r²SCAN run on SnHPO₃ in Cc finished: shear modulus = 15 GPa, Young's modulus = 33 GPa
GGA-PBEsol run on Na₃Mg₂NbO₆ in C2/m finished: theoretical least direct gap = 3.81 eV
r²SCAN run on HfZrMnFeSi₂ in Pmc2₁ finished: density = 7.82 g/cm³, energy above competing phases = 16 meV/atom, cohesive energy = 5.59 eV/atom, states at Fermi level = 0.43 per eV per atom
HSE06, as a correction to r2SCAN run on (100) Sr₂HfSiO₆ surface in Fm-3m (remark: from the mean of two faces 2.3 eV apart; about 0.9 eV more on a face of like energy) finished: electron affinity by HSE06 = -0.34 eV, ionisation energy by HSE06 = 5.65 eV
r2SCAN+U run on SrLaAlTiO6 in R3 finished: formation energy = -3.57 eV per atom
r2SCAN+rVV10 run on CdInAsTe in Pmn21 finished: formation energy = -0.41 eV per atom
r2SCAN+U run on MgFe2O3 in P-1 finished: theoretical least direct gap = 2.13 eV
r²SCAN run on YZrRe₂Os₂ in Cmc2₁ finished: formation energy = -0.36 eV per atom
r²SCAN run on SmNi₄Sn₂ in I4/mcm, interstitial C atom (remark: 4f moments left out) finished: binding energy of one added C atom = -1.65 eV, volume that one added C atom takes up = 8.0 Å³, change of the cell's net moment with one C atom added = 0.00 μB
r²SCAN run on layered hexagonal MgMoN₂ finished: shear modulus = 202 GPa, Young's modulus = 483 GPa
r2SCAN+rVV10 run on ordered Mg₀.₅Zn₀.₅Se in Pna2₁ finished: bulk modulus = 58 GPa
HSE run on InW3Re3S8 in R3 finished: theoretical band gap = 1.56 eV
r²SCAN run on (100) La₄Mg₆IrSn₆ surface in Im-3m finished: surface energy = 0.91 J/m²
r2SCAN+rVV10 run on SbBr₃ in R-3 finished: bulk modulus = 7 GPa
r2SCAN+rVV10 run on (11-22) AcAu₂ surface in P6/mmm finished: surface energy = 1.04 J/m²
HSE run on LiGa3Al2Te2Se6 in C2 finished: theoretical band gap = 1.89 eV
r²SCAN run on V₄MoC₄ in P2₁/c finished: bulk modulus = 240 GPa
r²SCAN run on YCuMg₃S₅ in Pnnm finished: bulk modulus = 77 GPa
r²SCAN run on (021) HfTa₂Ir₂CuInSn₂ surface in Imm2 (remark: may be polar) finished: surface energy = 2.08 J/m²
r²SCAN run on (011) Gd₂GaHf₃N₃ surface in Cmcm finished: surface energy = 1.76 J/m²
r²SCAN run on Ru₂TaSn in I4/mmm, neutral Ru vacancy, Ru-rich finished: formation energy = 1.02 eV
r2SCAN+rVV10 run on LiGa₃As₂Te₂ in F-43m finished: bulk modulus = 50 GPa
r²SCAN run on Hf₄Ta₂InPbB₈ in P3m1 finished: formation energy = -0.77 eV per atom
GGA-PBEsol run on Ti2RuAl in Pmma, (112) surface finished: work function = 4.49 eV
HSE run on MgBe₄O₅ in I-4 finished: theoretical band gap = 8.11 eV
r²SCAN run on (01-2) Bi₁₀Ge₄O₂₃ surface in P1 finished: surface energy = 0.60 J/m²
r²SCAN run on (010) Gd₇TiV₇SiO₃₂ surface in Fmm2 finished: surface energy = 0.68 J/m²
r2SCAN+rVV10 run on BaGeN2 in I-42d, (001) surface finished: surface energy = 1.37 J/m²
HSE run on zinc-blende CdS in F-43m finished: volume = 25.5 Å³ per atom [measured: volume 24.81 Å³/atom (diffraction)]
BEEF-vdW, on RPBE's structures run on (301) Pd₈Ge surface in I4/mmm finished: adsorption energy of H by BEEF-vdW = -0.29 eV, adsorption energy of S by BEEF-vdW = -1.33 eV, adsorption energy of H less that of S by BEEF-vdW = 1.04 eV
r²SCAN run on RhGeO₄ in Cmmm finished: net magnetic moment = 0.00 μB per atom
an estimate of Ce³⁺'s light (PBEsol ΔSCF and a learned potential's force constants, scaled to measurement) run on BaInI₃ in Pnma finished: estimated energy of Ce³⁺'s 5d-4f emission = 3.18 eV